Crystal  Symmetry  Case  Theory  Remark  Result  measured
Re2SSe3  P3m1  -  LDA  -  mean density of states in a window of roughly ±0.2 eV centred on E_F 0.698 states/eV per atom  -
AuSn8Sb  C222  -  r2SCAN  doubtful: the k-mesh, or the interpolation on it, may be too coarse  mean density of states in a window of roughly ±0.2 eV centred on E_F 0.502 states/eV per atom  -
AgZr2  I4/mmm  on the lattice of CuZr2  PBEsol  -  mean density of states in a window of roughly ±0.2 eV centred on E_F 0.547 states/eV per atom; average v_F 4.621 10⁵ m/s  -
niobium nitride  P63mc  -  WC  -  mean density of states in a window of roughly ±0.2 eV centred on E_F 0.294 states/eV per atom; average v_F 3.240 10⁵ m/s  -
manganese ditelluride  P63/mmc  -  LDA  -  mean density of states in a window of roughly ±0.2 eV centred on E_F 0.589 states/eV per atom; degree of spin polarisation around E_F 65.81 %; highest spin moment of any atom 1.366 μ_B  MnTe2 (Pa-3): ordered moment 4.28 μB (for Mn, at 4 K)
cubic Laves phase SrPd2  -  -  WC+U  -  mean density of states in a window of roughly ±0.2 eV centred on E_F 0.469 states/eV per atom  -
Fe3Ni2  P4/mmm  -  PBE  doubtful  mean density of states in a window of roughly ±0.2 eV centred on E_F 0.683 states/eV per atom; degree of spin polarisation around E_F -37.85 %  -
Y2PN  P4/mmm  -  optB88-vdW  -  mean density of states in a window of roughly ±0.2 eV centred on E_F 0.067 states/eV per atom  -
InAlNSb  R3m  +1% biaxial strain in the (0001) plane  LDA  -  mean density of states in a window of roughly ±0.2 eV centred on E_F 0.246 states/eV per atom; average in-plane normal stress (+ tensile, − compressive) 1.218 GPa  -
Au3Ga3Sb2  Pmm2  -  PBEsol  -  mean density of states in a window of roughly ±0.2 eV centred on E_F 0.394 states/eV per atom  -
MnRuSn4  I422  -  PBE  -  mean density of states in a window of roughly ±0.2 eV centred on E_F 0.522 states/eV per atom; degree of spin polarisation around E_F -23.54 %; highest spin moment of any atom 2.898 μ_B  -
TiZrN2  P-6m2  -  WC  -  mean density of states in a window of roughly ±0.2 eV centred on E_F 0.294 states/eV per atom; average v_F 4.806 10⁵ m/s  -
A15 Nb3Al  Pm-3n  -  PBE  -  mean density of states in a window of roughly ±0.2 eV centred on E_F 1.454 states/eV per atom  -
Co2CuPtAl4  P1  +1.6% uniaxial strain along [001], other dimensions held  PBEsol  -  mean density of states in a window of roughly ±0.2 eV centred on E_F 0.690 states/eV per atom; strain energy per atom 2.587 meV per atom; longitudinal stress in uniaxial tension (+) or compression (−) 4.055 GPa  -
B2 PtAl  Pm-3m  -  r2SCAN  -  mean density of states in a window of roughly ±0.2 eV centred on E_F 0.317 states/eV per atom  -
PbSTe  -  two-dimensional structure  PBEsol  -  mean density of states in a window of roughly ±0.2 eV centred on E_F 0.885 states/eV per atom  -
dhcp copper  -  -  LDA  -  mean density of states in a window of roughly ±0.2 eV centred on E_F 0.307 states/eV per atom; average v_F 9.805 10⁵ m/s  -
YScSb4  Amm2  -3.6% biaxial strain in the (100) plane  r²SCAN+rVV10  -  mean density of states in a window of roughly ±0.2 eV centred on E_F 0.520 states/eV per atom  -
Sc6HgAlC2  P4/mmm  -0.75% biaxial strain in the (001) plane  LDA  -  mean density of states in a window of roughly ±0.2 eV centred on E_F 0.743 states/eV per atom  -
A15 tantalum  -  -  PBE  -  mean density of states in a window of roughly ±0.2 eV centred on E_F 0.959 states/eV per atom; energy relative to bcc 26.27 meV per atom  -
LiMg2  P-62m  -  PBEsol  -  mean density of states in a window of roughly ±0.2 eV centred on E_F 0.418 states/eV per atom; energy relative to the P-3m1 phase -12.99 meV per atom  -
infinite-layer CaCuO2  -  +3.6% biaxial strain in the (001) plane  LDA  -  mean density of states in a window of roughly ±0.2 eV centred on E_F 0.204 states/eV per atom; average v_F 5.956 10⁵ m/s; strain energy per atom 41.47 meV per atom; average in-plane normal stress (+ tensile, − compressive) 16.05 GPa  -
Mg2SeSO2  R3m  -  PW91  -  mean density of states in a window of roughly ±0.2 eV centred on E_F 0.235 states/eV per atom  -
PtPdSi2  Pmc21  +4.5% shear strain between [010] and [100]  WC  -  mean density of states in a window of roughly ±0.2 eV centred on E_F 0.265 states/eV per atom  -
CdMgSeTe  P4/mmm  -  LDA  -  mean density of states in a window of roughly ±0.2 eV centred on E_F 0.162 states/eV per atom; average v_F 5.855 10⁵ m/s  -
AuCuSn2  P-3m1  -  LDA (VWN)  -  mean density of states in a window of roughly ±0.2 eV centred on E_F 0.324 states/eV per atom; average v_F 11.26 10⁵ m/s  -
Nb2CN  P4/mmm  -  LAK  -  mean density of states in a window of roughly ±0.2 eV centred on E_F 0.443 states/eV per atom; average v_F 7.809 10⁵ m/s  -
Ni3Au3Sn2  Pmm2  -  r2SCAN  -  mean density of states in a window of roughly ±0.2 eV centred on E_F 0.553 states/eV per atom  -
ZrSiGe2  P3m1  -  LDA  -  mean density of states in a window of roughly ±0.2 eV centred on E_F 0.652 states/eV per atom  -
TaNbMoP3  P3m1  -  PBE  -  mean density of states in a window of roughly ±0.2 eV centred on E_F 0.380 states/eV per atom  -
Si3CGe2  P3m1  -  revTPSS  -  mean density of states in a window of roughly ±0.2 eV centred on E_F 0.140 states/eV per atom  -
rhenium ditelluride  -  two-dimensional structure  LDA  -  mean density of states in a window of roughly ±0.2 eV centred on E_F 0.803 states/eV per atom  -